First-principles data

formula & space group & system & method & computed smallest direct gap [eV] & expt. \\
\hline
Li$_{3}$H$_{3}$I$_{2}$ClBr$_{3}$ & Cm & - & r2SCAN & 4.512 & - \\
CaHgO2 & R-3m & +3% uniaxial strain along [11-20] & r2SCAN & 3.287 & - \\
ε-indium monoselenide & - & - & HSE06+D3(BJ) & 1.166 & band gap = 1.31 eV (4 K, near-band-edge photoluminescence peak) \\
KTlPb$_{2}$Cl$_{6}$ & R3 & ε$_{biax}$ = +2% in the (10$\bar{1}$0) plane & DD-RSH-CAM & 4.909 & - \\
SrLaAsS & R3m & +3.6% [11$\bar{2}$0]/[0001] shear strain & HSE06 & 1.624 & - \\
CsLaSTe & R3m & - & HSE06 & 2.834 & - \\
BaCa$_{2}$Br$_{6}$ & P$\bar{3}$1m & under uniaxial strain of +2.4% in the [0001] direction & DD-RSH-CAM & 7.690 & - \\
ZrSSe & P3m1 & ε$_{biax}$ = +3% in the (0001) plane & vdW-DF & 1.260 & - \\
SrZnOTe & P6$_{3}$mc & ε$_{biax}$ = -1.5% in the (10$\bar{1}$0) plane & r²SCAN+D3(BJ)-ATM & 2.514 & - \\
GaAl$_{2}$As$_{3}$ & Imm2 & pressurized to 3 GPa & optB86b-vdW & 1.678 & - \\
Ca$_{2}$LaTaO$_{6}$ & C2/m & - & HSE12 & 5.617 & - \\
AuAlSe$_{2}$ & P4$_{2}$/m & in the AgAlSe$_{2}$ lattice & HSE06 & 4.079 & - \\